First-principles data

When AgAlO$_{2}$ [P3m1] (at the lattice parameters of AgGaO$_{2}$) is calculated with LDA (remark: without LO-TO splitting), the highest Γ-point phonon frequency is 865 cm⁻¹. In the lab, unstrained AgAlO2 (3-layer polytype, R-3m) shows a highest zone-centre phonon of 711 cm⁻¹ (powder, Raman).
When Ga$_{3}$Al$_{2}$InN$_{3}$P$_{3}$ [P31m] is calculated with PBE, the elastic constant C$_{44}$ is 47.15 GPa, the Poisson's ratio (Hill) is 0.277, the empirically predicted hardness H$_{V}$ is 8.229 GPa, the isotropic aggregate V$_{P}$ is 6.370 km/s, the isotropic aggregate V$_{S}$ is 3.539 km/s and the Debye characteristic temperature from elastic data is 462.7 K.
When ordered Sc$_{0.25}$In$_{0.25}$Al$_{0.5}$N [P1] (ordered P1 structure with 67% unlike-atom pairs) is calculated with PBE, the E − E(Pm ordering) is -6.616 meV atom⁻¹.
When ZrO$_{2}$ [P4$_{2}$/nmc] (ε$_{biax}$ = +3.6% in the (001) plane) is calculated with PET-OMAD-S (machine-learned potential), the ΔE vs. the undeformed cell is 45.59 meV atom⁻¹ and the average in-plane stress (tensile positive) is 17.34 GPa.
When GaAlSb2 [P-4m2] is calculated with MACE-MPA-0+D3(BJ) (machine-learned potential) (remark: without LO-TO splitting), the highest Γ-point phonon frequency is 300 cm⁻¹.
We ran PBE on K6TaNbO16 [C2] (-2% biaxial strain in the (001) plane) (remark: doubtful) and found that its harmonic average of the effective mass of holes over crystal directions is 4.180 mₑ.
When hexagonal diamond Si [P63/mmc] is calculated with Tersoff (force field), the elastic constant C$_{44}$ is 45.40 GPa, the Poisson's ratio (Hill) is 0.274, the empirically predicted hardness H$_{V}$ is 7.847 GPa, the isotropic aggregate V$_{P}$ is 8.473 km/s, the isotropic aggregate V$_{S}$ is 4.725 km/s and the Debye characteristic temperature from elastic data is 576.7 K. Experimentally, Si (Fd-3m) has a longitudinal speed of sound of 8600 m/s, or 8.6 km/s, a transverse speed of sound of 5.84 km/s (approximate) and a Debye temperature of 645 K (compiled low-temperature limit). Experimentally, Si (cubic, Fd-3m) has a Knoop hardness of 1150 kgf/mm², or 11.28 GPa (298 K). Experimentally, Si (diamond cubic, Fd-3m) has a Poisson's ratio of 0.28 (300 K, (100) orientation).
When rock-salt InP [Fm-3m] (on the lattice of InAs) is calculated with PBEsol, the DOS within ~0.2 eV of E$_{F}$ is 0.611 states/eV per atom and the average Fermi velocity is 6.922 10⁵ m/s.
When Ti$_{2}$GaS$_{4}$ [Fd$\bar{3}$m] (at a pressure of 9 GPa) is calculated with PBE, the computed energy band gap is 0.00 eV.
When CsO$_{3}$Cl [Pmn2$_{1}$] is calculated with PBE, the volume per atom is 21.3 Å^3/atom. Experimentally, CsO3Cl (R3m) has a volume of 19.67 Å³/atom (298 K, diffraction).
We ran PBE on Na12Au2CuAgO8 [Amm2] and found that its computed energy band gap is 1.45 eV.
When TlCl [Cmcm] (+0.5% biaxial strain in the (100) plane) is calculated with GLLB-SC, the harmonic average of the effective mass of holes over crystal directions is 0.540 mₑ. Experimentally, unstrained TlCl (Pm-3m) has a hole mass of 0.98 m_e (along perpendicular to [100], polaron mass, X point, perpendicular to 100, cyclotron resonance).